First-principles data

| crystal | symmetry | case | functional | remark | result | experiment |
|---|---|---|---|---|---|---|
| Al5Nb3 | Cmmm | - | SevenNet-0 (machine-learned potential) | doubtful: it relaxed to a cell whose proportions differ from the given one's by over 8% | lowest zone-centre optic mode frequency (negative when imaginary) 80.45 cm^-1 | - |
| WTaGe | P4/nmm | in the TaVGe lattice | DFT-PBEsol | - | product of resistivity and electron mean free path along the c direction 20.55 10⁻¹⁶ Ω m² | - |
| Zn2Ni2La4BC | I4/mmm | - | DFT-PBEsol | - | formation energy -0.19 eV per atom | - |
| Pt3NiTa6 | Amm2 | biaxial ε_∥ = -1.5%, (100) plane | PBEsol+DMFT | - | largest long-lived d-shell local moment in the paramagnetic state 0.064 μB; largest instantaneous d-electron local moment 1.030 μB; QP mass enhancement 1.043 | - |
| SrPbTeO6 | P312 | - | PET-OMAD-S (machine-learned potential) | - | elastic constant C44 34.98 GPa; Poisson's ratio (Voigt–Reuss–Hill average) 0.301; polycrystalline P-wave velocity 4.618 km s⁻¹; isotropic aggregate V_S 2.465 km s⁻¹; elastic Debye temperature θ_D 328.5 K | - |
| Cs3CuF6 | P-1 | at 4 GPa | HSE12 | - | largest atomic spin magnetic moment 1.351 μB | - |
| AuRuNb6 | Pm-3 | - | DFT-r2SCAN | - | bulk resistivity at room temperature 57.9 μΩ·cm | - |
| ZnAuRuZr | Pmmm | in the ZrRuRhZn lattice | DFT-PBEsol | - | density of states N(E) averaged over approximately E_F ± 0.2 eV 0.733 states/eV per atom; average Fermi velocity 3.339 10⁵ m/s; direction-averaged Drude plasma frequency 4.778 eV; orientation-averaged ρλ product 9.690 10⁻¹⁶ Ω m² | - |
| SnHgAg2Se4 | I-42m | - | DFT-r2SCAN | - | formation energy -0.29 eV per atom | - |
| GaPTe2 | R-3m | - | DFT (LDA) | - | R(589 nm) 84.76 %; n(589 nm) 1.805; extinction coefficient at 589 nm 6.286; n(193 nm) 1.661; extinction coefficient at 193 nm 1.858 | - |
| CdMnIn2F6 | Fm-3m | - | DFT-HSE06 | not the ground state | largest atomic spin magnetic moment 4.457 μB | - |
| MgNb2B6 | P6/mmm | - | BEEF-vdW | - | cell volume per atom 9.2 Å³/atom | - |
| Ga3BAs4 | P-4m2 | in the Ga3BP4 lattice | DFT-HSE06 | - | lowest zone-centre optic mode frequency (negative when imaginary) 50.34 cm^-1 | - |
| PdSrSb | P-6m2 | - | DFT-PBEsol | - | bulk resistivity at room temperature 23.0 μΩ·cm | - |
| RbLiHgF6 | P312 | - | DFT (LDA) | - | density of states N(E) averaged over approximately E_F ± 0.2 eV 1.102 states/eV per atom | - |
| V3N | P6_322 | in the Co3N lattice | PBEsol+SOC | - | density of states N(E) averaged over approximately E_F ± 0.2 eV 0.984 states/eV per atom | - |
| Al2InP2As | I-4m2 | - | MACE-MPA-0 (machine-learned potential) | - | lowest zone-centre optic mode frequency (negative when imaginary) 84.75 cm^-1 | - |
| Rh2ZnAl | Fm-3m | -1% uniaxial strain along [001] | DFT (LDA) | - | lowest zone-centre optic mode frequency (negative when imaginary) 203.6 cm^-1 | - |
| RhPt5 | Cmmm | - | TPSS | doubtful: it includes the strain energy of another functional's geometry | formation energy 0.00 eV per atom | - |
| GaIn2N3 | P-3m1 | - | PET-OMAD-S (machine-learned potential) | without LO-TO splitting | highest phonon wavenumber at q = 0 (without LO–TO splitting) 541 cm^-1 | - |
| AlV4MgC2 | P-6m2 | - | DFT (LDA) | - | formation energy -0.43 eV per atom | - |
| In2ZnTi | P4/mmm | - | DFT-PBEsol | doubtful: differences from other cells or methods may come from unequal k-meshes, smearings or other settings; without LO-TO splitting | highest phonon wavenumber at q = 0 (without LO–TO splitting) 240 cm^-1 | - |
| CdPd | Pnma | - | SG4 | - | cell volume per atom 16.7 Å³/atom | CdPd (P4/mmm): volume 16.64 Å³/atom (diffraction) |
| In4AgSb | C2/m | - | DFT-r2SCAN | doubtful: it includes the strain energy of another functional's geometry | formation energy 0.09 eV per atom | - |
| V3HfC4 | Pm-3m | - | GFN1-xTB (tight binding) | without LO-TO splitting | highest phonon wavenumber at q = 0 (without LO–TO splitting) 888 cm^-1 | - |
| MgYPt4 | F-43m | - | DFT (LDA) | - | cell volume per atom 17.3 Å³/atom | - |
| AuTiCl6 | P-1 | - | HSE06+D3(BJ) | - | cell volume per atom 23.1 Å³/atom | - |
| IrSm6O12 | R-3 | - | DFT-PBEsol | doubtful | cell volume per atom 13.8 Å³/atom | - |
| ordered AgInTe0.5Se1.5 | C2 | - | rSCAN | - | directionally averaged hole effective mass (harmonic mean) 0.154 m_e | - |
| MgCsRbBrCl3 | I4mm | biaxial ε_∥ = +1%, (001) plane | DFT-r2SCAN | - | cell volume per atom 31.9 Å³/atom | - |
| Ga2In5P3As4 | R3m | - | vdW-DF3-opt2 | - | calculated E_gap 0.00 eV | - |
| CaGe4O9 | C2 | - | DFT-HSE06 | - | calculated E_gap 5.19 eV | - |